Simulation summary

Hf2SSe3 (P-1)
functional: r2SCAN+rVV10
lattice parameter along the a axis: 6.676 Å
b-axis lattice constant: 7.442 Å
lattice constant c: 7.444 Å
density: 6.869 g/cc
average distance from each atom to its closest neighbor: 2.601 Å

BaMn2Ge2 (I4/mmm)
functional: optB88-vdW
magnetization M: 0.84 μB per atom

H3BOF4 (P-1), at 6 gigapascals
functional: r2SCAN+D4
atomic volume: 7.4 Å3/atom
lab value: H3BOF4 (P-1) at ambient pressure: volume = 9.84 Å³/atom (diffraction)

β1-trinickel silicide
functional: DFT-r2SCAN
lattice parameter along the a axis: 3.465 Å
density: 8.153 g/cc
average distance from each atom to its closest neighbor: 2.450 Å
lab value: a = 3.507 Å (Cu3Au type), density = 7.905 g/cm³ (Cu3Au type)

Zn4STe3 (P3m1)
functional: Stillinger-Weber (force field)
polycrystalline shear modulus in the Voigt-Reuss-Hill approximation: 28.88 GPa
Young's modulus E in the Hill approximation: 76.76 GPa
elastic tensor component C11: 127.2 GPa
elastic tensor component C12: 64.28 GPa
elastic tensor component C13: 47.80 GPa
elastic tensor component C33: 105.5 GPa

TmBi2S4Br (P4/mmm)
functional: DFT-HSE06
average DOS within approximately ±0.2 eV of the Fermi level: 0.589 states/eV per atom
DOS spin polarization near EF: -79.67 %
highest spin moment of any atom: 1.665 Bohr magnetons

Ga2Al2AsSb3 (R3m)
functional: DFT-PBEsol
atomic volume: 27.4 Å3/atom

Y6TeO12 (R-3)
functional: DFT-PBEsol
remark: without LO-TO splitting
top zone-centre optical mode: 679 1/cm

wurtzite SiGe, at 4 gigapascals
functional: Tersoff (force field)
atomic volume: 20.4 Å3/atom

MnRuPtAl (F-43m)
functional: RPA@PBEsol
remark: doubtful: it includes the strain energy of another functional's geometry
formation energy from the elements: -0.63 eV atom⁻¹

YNiCuZn (R3m)
functional: SevenNet-l3i5 (machine-learned potential)
frequency of the lowest Γ-point optical mode (negative values denote imaginary frequencies): 75.15 1/cm

Sc4Sb3Se (Pm-3m)
functional: DFT-HSE06
frequency of the lowest Γ-point optical mode (negative values denote imaginary frequencies): 69.03 1/cm

HfNbSi2C4 (P3m1)
functional: PBEsol+DMFT
maximum long-time d-shell magnetic moment in the paramagnetic phase: 0.087 Bohr magnetons
largest instantaneous d-shell moment m_inst: 1.612 Bohr magnetons
quasiparticle mass renormalisation: 1.034

BaAgZn2Ga (Imm2)
functional: HSEsol+SOC
theoretical energy band gap: 0.00 eV

VNb5N3 (Cm)
functional: r2SCAN+SOC
formation energy from the elements: -1.03 eV atom⁻¹

delta-AuSn (P63/mmc)
functional: SG4
remark: without LO-TO splitting
top zone-centre optical mode: 166 1/cm

Hf2Ta2CN3 (P3m1)
functional: SevenNet-l3i5 (machine-learned potential)
atomic volume: 11.5 Å3/atom

NaTaF6 (P42/mcm)
functional: DFT-PBEsol
direction-averaged hole mass mh (harmonic mean): 4.845 m₀
elastic tensor component C11: 45.99 GPa
elastic tensor component C12: 17.03 GPa
elastic tensor component C13: 14.80 GPa
elastic tensor component C33: 38.17 GPa

Ga4AlN4As (I-4m2), at 10 GPa
functional: SevenNet-0 (machine-learned potential)
remark: doubtful: it relaxed to a cell whose proportions differ from the given one's by over 8%
frequency of the lowest Γ-point optical mode (negative values denote imaginary frequencies): 56.97 1/cm

chalcopyrite zinc silicon diarsenide (I-42d), at 1 gigapascals
functional: DFT-r2SCAN
theoretical minimum direct energy gap: 1.404 eV
lab value: ZnSiAs2 (chalcopyrite, I-42d) at ambient pressure: smallest direct gap = 2.12 eV (300 K, A transition, pseudodirect material)

In3GaAlN5 (R3m), (10-10) plane strained biaxially by +3%
functional: DFT-HSE06
atomic volume: 14.1 Å3/atom

orthorhombic lanthanum orthotantalate, (100) plane strained biaxially by +3%
functional: DFT-HSE06
maximum first-shell La–neighbour separation r_max: 3.142 Å
εzz (z normal to the (100) plane): -1.346 %

WRu2Ga (P4/mmm)
functional: DFT-HSE06
remark: without LO-TO splitting
top zone-centre optical mode: 234 1/cm

K2AgLiTeSe (I212121)
functional: DFT-r2SCAN
atomic volume: 28.0 Å3/atom

Pt2ZrTiS4Se4 (C2/m)
functional: r2SCAN+D3(BJ)
remark: without LO-TO splitting
top zone-centre optical mode: 323 1/cm

ScNiSn (F-43m)
functional: PET-OMAD-S (machine-learned potential)
remark: without LO-TO splitting
top zone-centre optical mode: 222 1/cm

Cd4SSe2Te (R3m)
functional: DFT-HSE06
electron effective mass m*: 0.12 m₀

Ga2SeS (P3m1), +1.5% axial strain in the [1-100] direction
functional: DFT (LDA)
theoretical energy band gap: 0.95 eV

monoclinic Cu2SiS3
functional: r2SCAN+D4
atomic volume: 17.2 Å3/atom

TlPS2Se2 (P1)
functional: N12
remark: doubtful
direction-averaged hole mass mh (harmonic mean): 0.726 m₀

CaRhP (P63/mmc)
functional: DFT-PBEsol
bulk resistivity × MFP, basal plane: 7.862 10⁻¹⁶ Ω m²
c-axis resistivity scaling figure of merit (ρ0λ): 30.89 10⁻¹⁶ Ω m²
νH: 0.350
polycrystalline longitudinal sound velocity: 5.304 km s⁻¹
isotropic aggregate VS: 2.549 km s⁻¹
Debye characteristic temperature from elastic data: 319.4 K

AlGa3P4 (P3m1)
functional: DFT-PBEsol
theoretical energy band gap: 1.35 eV